Benchmark for α-Mg2V2O7

### Volume
| source | value | notes |
|---|---|---|
| r2SCAN+D3(BJ)-ATM | 11.59 Å³/atom | calculated |
| r2SCAN+rVV10 | 11.56 Å³/atom | calculated |
| PET-OMAD-S (machine-learned potential) | 11.71 Å³/atom | calculated |
| N12 | 11.54 Å³/atom | calculated |
| HSE06 | 11.73 Å³/atom | calculated |
| PBEsol | 11.72 Å³/atom | calculated |
| LDA | 11.34 Å³/atom | calculated |
| r2SCAN+U | 11.7 Å³/atom | calculated |
| r2SCANh | 11.6 Å³/atom | calculated |
| r²SCAN | 11.7 Å³/atom | calculated |
| measured | 11.74 Å³/atom | diffraction |